{"formula": "SrCl4", "sg": "P-1, #2", "xc": "HSE06", "calculated smallest direct gap [eV]": 4.064}
{"formula": "ordered CsSbS0.5TeSe0.5", "sg": "P1, #1", "xc": "PBEsol", "calculated smallest direct gap [eV]": 1.419}
{"formula": "Mg4Ta2O9", "sg": "P63/m, #176", "xc": "r2SCAN", "calculated smallest direct gap [eV]": 4.998}
{"formula": "SnGe3Si6", "sg": "I-4m2", "case": "-1% uniaxial strain along [110]", "xc": "MGGAC", "calculated smallest direct gap [eV]": 0.917}
{"formula": "Al4SiC4", "sg": "P63mc, #186", "xc": "HSE06", "calculated smallest direct gap [eV]": 2.716, "experimental value": "smallest direct gap 3.2 eV (hexagonal wurtzite-type Al4SiC4, phase modulated spectroscopic ellipsometry)"}
{"formula": "InAl5Sb6", "sg": "R3, #146", "xc": "r2SCAN0", "calculated smallest direct gap [eV]": 2.248}
{"formula": "gamma-indium monoselenide", "sg": "R3m, #160", "case": "under +3.38% shear between [1-100] and [11-20]", "xc": "evGW@r2SCAN", "calculated smallest direct gap [eV]": 1.525, "experimental value": "unstrained InSe (rhombohedral, R3m): smallest direct gap 1.35 eV"}
{"formula": "Sn3Si2Ge", "sg": "Imm2, #44", "case": "biaxially strained by -1% in the (001) plane", "xc": "HSE06", "calculated smallest direct gap [eV]": 0.966, "E_strain [meV/atom]": 2.032, "average in-plane normal stress (+ tensile, − compressive) [GPa]": -1.173}
{"formula": "SrO4Cl2", "sg": "Ccce", "xc": "LDA", "calculated smallest direct gap [eV]": 2.449}
{"formula": "MgBe2As2", "sg": "P-3m1, #164", "xc": "HSE06", "calculated smallest direct gap [eV]": 3.218}
{"formula": "Ga2SeTe2", "sg": "Imm2, #44", "xc": "HSE06", "calculated smallest direct gap [eV]": 1.959, "experimental value": "Ga2SeTe2 (defect zincblende with ordered vacancy planes, F-43m): band gap 1.22 eV (optical transmission and reflectance)"}
{"formula": "CsLaS2", "sg": "P63/mmc", "xc": "r2SCAN", "calculated smallest direct gap [eV]": 3.090}